Calculated properties

cubic lanthanum monoselenide (space group Fm$\bar{3}$m), with the lattice vectors of LaTe; PBEsol; mean distance to the nearest neighbour: 3.195 Å; mean distance from the Se site to its 6 nearest neighbours: 3.195 Å
rhombohedral TiNbCN (space group R3m); PET-OMat-S (machine-learned potential); volume: 10.6 Å³/atom
Ga4InAs2Sb3 (space group R3m); PET-MAD-S 1.6 (machine-learned potential); formation energy: -0.26 eV/atom
monoclinic Ga$_2$Al$_2$P$_3$As (space group Pm), (100) plane strained biaxially by +2.4%; PBEsol; hole mass (harmonic mean over directions): 0.236 m_e; energy relative to the unstrained cell: 12.98 meV/atom; mean in-plane stress, positive in tension: 4.073 GPa
trigonal FeNiTe$_2$ (space group P$\bar{3}$m1), (11$\bar{2}$0) plane strained biaxially by -1.2%; PBE; volume: 18.2 Å³/atom
hexagonal ScAsSe$_2$Te$_2$ (space group P$\bar{6}$m2), with the lattice vectors of ScPSe$_2$Te$_2$; PBE+D3(BJ); density of states within about 0.2 eV of the Fermi level: 0.668 states/eV per atom
orthorhombic Au$_3$Pd (space group Pmmn); PET-MAD-S 1.6 (machine-learned potential); volume: 17.1 Å³/atom
rutile WO2 (space group P42/mnm), -3% biaxial strain in the (110) plane; PBEsol; lattice constant a: 4.900 Å; lattice constant c: 2.590 Å; density: 11.53 g/cm³; mean distance to the nearest neighbour: 1.933 Å; shortest distance from O to its first shell of neighbours: 1.899 Å; longest distance from O to its first shell of neighbours: 2.030 Å [experiment: unstrained WO2 (monoclinic, P21/c): density = 10.8 g/cm³ (298 K)]
cubic Cu$_3$GaN (space group Pm$\bar{3}$m), at p = 7.5 GPa; PBEsol; density of states within about 0.2 eV of the Fermi level: 0.362 states/eV per atom
rhombohedral Hg$_5$S$_3$Se$_2$ (space group R3m); MACE-MPA-0 (machine-learned potential); formation energy: -0.16 eV/atom
rhombohedral Mg$_4$Zn$_3$O$_7$ (space group R3m), at p = 8 GPa; mBJ; electron effective mass: 0.48 m_e
orthorhombic HfNbSi$_4$ (space group Amm2); PBEsol; volume: 15.4 Å³/atom
cubic RbCaHfNbO$_6$ (space group F$\bar{4}$3m), with the lattice vectors of KCaHfNbO$_6$; HSE06; calculated smallest direct gap: 3.910 eV
monoclinic Ir$_2$PtNiSi$_4$ (space group Pm), (100) plane strained biaxially by +2.4%; PBEsol; longest distance from Pt to its first shell of neighbours: 3.076 Å; strain normal to the (100) plane: -1.381 %
hcp elemental lithium, ε$_{biax}$ = +3.6% in the (11$\bar{2}$0) plane, all other strains zero; SevenNet-l3i5 (machine-learned potential) (remark: without LO-TO splitting); highest zone-center phonon: 228 cm-1
monoclinic Li$_2$HfMoO$_6$ (space group C2); r2SCAN (remark: doubtful: it includes the strain energy of another functional's geometry); formation energy: -2.60 eV/atom
tetragonal HfCoNiSi$_2$ (space group I$\bar{4}$m2), uniaxial [001] strain of -1.5%; PBE; mean transverse strain: 0.566 %
rutile magnesium difluoride (space group P4$_2$/mnm); PBE; volume: 11.4 Å³/atom [experiment: volume = 10.73 Å³/atom (diffraction)]
trigonal cesium hexafluorotitanate(IV) (space group P$\bar{3}$m1), uniaxial [1$\bar{1}$00] strain of -1.2%; r2SCAN; mean transverse strain: 0.435 %
monoclinic In$_2$Al$_2$S$_5$O (space group C2), uniaxial [100] strain of -1%; PBEsol; electron effective mass: 0.15 m_e
tetragonal SmCoIn$_3$ (space group P4/mmm); PBE; lattice constant a: 6.906 Å; lattice constant c: 6.877 Å
tetragonal SbSe$_3$ (space group P4/mmm); PBEsol (remark: doubtful); mean Fermi velocity: 10.58 10⁵ m/s
monoclinic Ta$_2$I (space group C2/m); PET-MAD-S 1.6 (machine-learned potential); volume: 21.4 Å³/atom
orthorhombic CaTi$_2$O$_4$ (space group Cmcm), +1.6% axial strain along [010] at fixed cross-section; PET-OMat-S (machine-learned potential); energy relative to the unstrained cell: 2.486 meV/atom; uniaxial stress, positive in tension: 4.509 GPa
cubic Laves phase HfZn$_2$; PBE; Poisson's ratio (Hill average): 0.281; longitudinal speed of sound in a polycrystal: 4.250 km/s; transverse speed of sound in a polycrystal: 2.345 km/s; elastic Debye temperature: 305.3 K [experiment: Debye temperature = 289 K (cubic Laves, MgCu2 type, calorimetric, low-temperature heat capacity)]
hexagonal Zr$_{10}$V$_3$Ge (space group P6$_3$/mmc); PBE; magnetic moment: 0.00 μB/atom
TiTaNb2Ru8 (space group R3m); r2SCAN+rVV10; density of states within about 0.4 eV of the Fermi level: 1.131 states/eV per atom
Pb6OTe5 (space group C2/m), +2.4% biaxial strain in the (001) plane; PBE; longest distance from O to its first shell of neighbours: 2.231 Å; strain normal to the (001) plane: -1.253 %
normal spinel magnesium indate; HSE06@PBE; calculated band gap: 3.46 eV
orthorhombic Si$_3$GeO$_8$ (space group Immm); PBE; calculated band gap: 3.52 eV
NaNiSe2 (space group C2/c), +2% biaxial strain in the (001) plane; r2SCAN; calculated band gap: 0.00 eV
TaZrCN (space group P3m1); r2SCAN+D3(BJ)-ATM; calculated band gap: 0.00 eV